Simulation summary

LDA predicts that gallium monoarsenide (GaAs) has a volume of 22 Å³/atom. When it is measured, the volume is 22.59 Å³/atom (diffraction).

r²SCAN gives NbNBr (space group #156) a density of states within about 0.2 eV of the Fermi level of 1.058 states/eV per atom.

GFN1-xTB (tight binding) gives Ga3BP4 (space group #160) an elastic constant C44 of 38.99 GPa, a Poisson's ratio (Hill average) of 0.292, a Vickers hardness (empirical estimate) of 6.049 GPa, a longitudinal speed of sound in a polycrystal of 6.174 km/s, a transverse speed of sound in a polycrystal of 3.347 km/s and an elastic Debye temperature of 409.9 K.

PBE+D3(BJ) predicts that TaInS2Se2 (space group #6) has a formation energy of -0.7 eV/atom.

WC gives VCoSi (space group F-43m) a hole mass (harmonic mean over directions) of 0.669 m_e.

optB88-vdW predicts that NbHfPb2O6 (space group #123) (under biaxial strain of -1.5% in the (001) plane) has a volume of 14 Å³/atom.

LAK gives a 2D slab of Sb2SeTe2 (biaxial strain ε∥ = +1.5%) a computed smallest direct gap of 0.924 eV.

rev-vdW-DF2 predicts that CuSnO2 (space group #129) has a formation energy of -1.0 eV/atom.

r2SCANh predicts that B2 caesium iodide has a computed band gap of 5.1 eV. Measurements on it find a band gap of 6.2 eV.

PET-MAD-S 1.6 (machine-learned potential) gives MoWO5 (space group #107) (remark: without LO-TO splitting) a highest zone-center phonon of 916 cm-1.

LDA predicts that BaCaSn2O6 (space group P4/mmm) has an electron effective mass of 0.19 m_e.

PBEsol gives Na2GeO2 (space group #15) a volume of 17 Å³/atom.

PBE gives Co3ZrB4 (space group #176) a magnetic moment of 0.0 μB/atom.

HSE06@PBE gives Sr2HfPbO6 (space group P4/mmm) (at 6 GPa) a computed smallest direct gap of 4.162 eV.

PBE predicts that NiZnB (space group #31) has a density of 6.860 g/cm³, a mean distance to the nearest neighbour of 2.085 Å, a lattice constant a of 3.426 Å, a lattice constant b of 4.858 Å, a lattice constant c of 3.924 Å and a mean distance from the Zn site to its 3 nearest neighbours of 2.252 Å.

PBEsol gives niobium monophosphide (NbP) (space group #109) (uniaxial strain ∥ [001]: +1.5%) (remark: without LO-TO splitting) a highest zone-center phonon of 387 cm-1. Experimentally, unstrained NbP (non-centrosymmetric body-centred tetragonal (NbAs type), I41md) has a highest zone-centre phonon of 389.2 cm⁻¹ (single crystal, 300 K, polarized micro-Raman).

LAK gives cadmium monoxide (CdO) (space group #216) (under biaxial strain of +1.5% in the (001) plane) a mean in-plane stress, positive in tension of 0.662 GPa.

PBEsol predicts that Sc3SbSeTe5 (space group #8) has a density of 5.639 g/cm³, a mean distance to the nearest neighbour of 2.821 Å, a lattice constant a of 20.07 Å, a lattice constant b of 4.067 Å, a lattice constant c of 7.071 Å and a β of the conventional cell of 96.60 °.

PBEsol gives Al4HfTiO10 (space group Amm2) (+1.2% biaxial strain in the (001) plane) (remark: doubtful) an electron effective mass of 3.72 m_e.

LDA+U predicts that TaZrLi (space group #194) has a density of states within about 0.2 eV of the Fermi level of 1.436 states/eV per atom.

PBEsol predicts that W4FeNiB4 (space group C2/m) has a volume of 10 Å³/atom.

r²SCAN predicts that NiSi2 (space group Fm-3m) has a density of states within about 0.2 eV of the Fermi level of 0.272 states/eV per atom, a mean Fermi velocity of 6.753 10⁵ m/s, a shear modulus (Hill average) of 58.95 GPa, a Young's modulus (Hill average) of 157.8 GPa, an elastic constant C11 of 205.4 GPa and an elastic constant C12 of 141.1 GPa.

PET-OMat-S (machine-learned potential) gives Ni2GeSi (space group #4) a shear modulus (Hill average) of 32.80 GPa and a Young's modulus (Hill average) of 91.46 GPa.

rSCAN predicts that NbPbO3 (space group #221) has a volume of 13 Å³/atom.